Q: What does r²SCAN give for Sc4CdCu2Zn (R-3m)?
A: The formation energy is -0.30 eV per atom.

Task: estimate the HISS result for MnCo3Pd (Imm2) (remark: doubtful: the result may owe much to the strain of another method's geometry).
Answer: density of states within about 0.2 eV of the Fermi level 0.270 states/eV per atom, spin polarisation near the Fermi level -30.21 % and largest spin moment on one atom 3.850 μB

Q: What does GGA-PBEsol give for Pt4Mg3Al (I4/mmm)?
A: The density of states within about 0.2 eV of the Fermi level is 0.209 states/eV per atom, the shear modulus (Hill average) is 78.23 GPa, the Young's modulus (Hill average) is 200.3 GPa, the elastic constant C11 is 242.2 GPa, the elastic constant C12 is 114.6 GPa and the elastic constant C13 is 112.9 GPa.

Q: What does MS-B86bl give for Ba2IrO4 (I4/mmm) ((001) in-plane biaxial strain of +1%)?
A: The volume is 15.8 Å³ per atom.

Q: What does HSE give for KAcCl4 (P4/mmm)?
A: The volume is 31.0 Å³ per atom.

Task: estimate the GGA-PBEsol result for NbCu7 (Fm-3m) ((001) in-plane biaxial strain of +1.6%) (remark: doubtful: the cells may be in different spin or electronic states, so their differences needn't come from the stated change).
Answer: energy relative to the unstrained cell -2.758 meV/atom and mean in-plane stress, positive in tension 2.049 GPa

Task: estimate the HSE06+D3 result for C16H11BrO (P21/c) (at 2 GPa).
Answer: volume 9.3 Å³ per atom
As measured, C16H11BrO (P21/c) at ambient pressure has a volume of 10.64 Å³/atom (153 K, diffraction).

Task: estimate the HSE06+D3(BJ) result for S8O (Pca2_1) (6 GPa).
Answer: calculated band gap 2.86 eV

Task: estimate the TPSS result for LiCuZnHfS4 (P222) (+2% [010] uniaxial strain).
Answer: hole mass (harmonic mean over directions) 1.406 m_e

Q: What does HSE06+D3(BJ) give for HfSn4S4Se6 (P3m1) (+2% biaxial strain in the (0001) plane, other dimensions held)?
A: The onset of strong absorption (10 per μm) is 2.439 eV, the reflectance at 589 nm is 29.15 %, the refractive index at 589 nm is 3.336, the extinction coefficient at 589 nm is 0.186, the refractive index at 193 nm is 2.460 and the extinction coefficient at 193 nm is 2.236.

Task: estimate the HSE result for PuCd3 (Pm-3m) (remark: not the ground state).
Answer: magnetic moment 0.00 μB per atom

Q: What does GGA-PBEsol give for Y8Fe2InGa5 (I4/mmm)?
A: The formation energy is -0.42 eV per atom.

Task: estimate the r²SCAN result for Tl2S5 (C2/m).
Answer: mean distance from the S site to its first shell of neighbours 2.315 Å

Task: estimate the vdW-DF result for gittinsite (CaZrSi2O7) (remark: doubtful: it includes the strain energy of another functional's geometry).
Answer: formation energy -3.18 eV per atom

Q: What does GGA-PBEsol give for CsCuSe (Cmcm)?
A: The lowest optical phonon at the zone centre (negative if imaginary) is 22.11 cm⁻¹.

Q: What does LDA give for cubic CsCdCl3 (Pm-3m) (remark: without LO-TO splitting)?
A: The highest zone-center phonon is 262 cm⁻¹.

Task: estimate the r²SCAN result for Hf6NO (P-3) ((0001) in-plane biaxial strain of -1%).
Answer: calculated band gap 0.00 eV

Q: What does GGA-PBEsol give for HfTiMoPd (P4mm) ((001) in-plane biaxial strain of +3.6%)?
A: The density of states within about 0.2 eV of the Fermi level is 0.729 states/eV per atom, the mean Fermi velocity is 3.575 10⁵ m/s, the energy relative to the unstrained cell is 38.34 meV/atom and the mean in-plane stress, positive in tension is 10.23 GPa.

Q: What does MEAM (force field) give for CuZr (Pm-3m) (+3% uniaxial strain along [111])?
A: The volume is 17.5 Å³ per atom.

Task: estimate the GGA-PBEsol result for MgLi2PbS4 (I-42m).
Answer: density 3.473 g/cm³, mean distance to the nearest neighbour 2.419 Å, lattice constant a 5.616 Å, lattice constant c 11.33 Å and mean distance from the Pb site to its 4 nearest neighbours 2.505 Å

Task: estimate the optB88-vdW result for PbZnTe2 (R3m).
Answer: electron effective mass 0.19 electron masses

Task: estimate the RPA@r2SCAN result for B2 YPd.
Answer: formation energy -0.90 eV per atom
Experiment gives YPd (phase not stated) a formation enthalpy of -0.984 eV/atom (298 K, high temperature calorimetry).

Q: What does PET-OMat-S+D3(BJ) (machine-learned potential) give for Ca2PbI6 (P-31m)?
A: The formation energy is -1.62 eV per atom.

Q: What does Stillinger-Weber (force field) give for cinnabar-type CdTe (under +4.5% shear between [11-20] and [1-100])?
A: The energy relative to the unstrained cell is 1.571 meV/atom and the shear stress is 0.329 GPa.